At the DFT-LDA level, the InZnAsTe (11-20) surface [R3m] (6.4 Å thin film) shows an ionisation energy of 5.22 eV. According to r2SCAN+SOC, Sn2Al3RhY3 [P-62m] has a N(E) within ~0.2 eV of E_F of 0.274 states/eV per atom. At the GAM level, FeCoNi3Pt3 [C2/m] shows a magnetization M of 1.12 Bohr magnetons per atom. At the r2SCAN+rVV10 level, a substitutional nickel impurity at the gallium site (Ni_Ga) in Ga2Se2Te [I41md] (1 out of 16) (remark: doubtful: it includes the strain energy of another functional's geometry) shows a ΔE_sub of 2.02 eV. According to r2SCAN+D3(BJ)+SOC, LuLiSTe [P3m1] has a hole effective mass m_h* harmonically averaged over directions of 0.330 m_0. According to HSE, the (110) surface of CsLiSeO4 [F-43m] (11.5 Å film) has a surface energy γ of 0.23 J/m². At the GGA-PBEsol level, the (10-10) surface of HfN [P63/mmc] (5.4 Å film) shows a computed bandgap of 0.00 eV. Measurements on bulk HfN (Fm-3m) find a band gap of 0 eV (a metal, no gap). According to GAM, the In2Mg7 (0001) surface [P-31m] (7.8 Å thin film) has a surface energy γ of 0.92 J/m². At the r2SCAN+D3(BJ) level, a sheet of TiPtSe4 [C2/m] (2 layers) shows an electron affinity of 4.94 eV. At the HISS level, A-Gd2O3 shows a computed maximum gap around the Fermi energy of 5.953 eV, a computed energy gap between occupied and unoccupied states of 5.953 eV and a largest atomic spin magnetic moment of 6.917 μ_B. As measured, Gd2O3 (Ia-3) has a band gap of 5.5 eV. According to r²SCAN, the MnK2Cl4Br2 (101) surface [I4/mmm] (5.7 Å thin film) has a computed bandgap of 1.14 eV. According to r²SCAN, PdCaBa3 [R-3m] has a cell parameter a of 8.948 Å and a unit-cell parameter c of 10.96 Å. According to optB86b-vdW, NbTa4TiC6 [Pmm2] has a N(E) within ~0.4 eV of E_F of 0.328 states/eV per atom. At the r²SCAN level, PtNiSr6 [P312] shows a G_VRH of 11.62 GPa, a Hill Young's modulus E_H of 29.12 GPa, a ΔE_mix vs. P6322 Sr3Pt and P6322 Sr3Ni of 0.379 meV/atom, a ν (Hill average) of 0.253, a longitudinal wave velocity of the polycrystalline aggregate of 3.015 km s⁻¹ and a polycrystalline transverse sound velocity of 1.733 km s⁻¹. At the r²SCAN level, the Au8Cr (110) surface [I4/mmm] (12.2 Å thin film) shows a WF of 4.95 eV. According to r2SCAN+D3(BJ)-ATM, the TiScLa2O6 (010) surface [P21/c] (5.7 Å thin film) (remark: doubtful: the result may have an error that comes from the set-up or the analysis) has a largest atomic spin magnetic moment of 0.508 μ_B.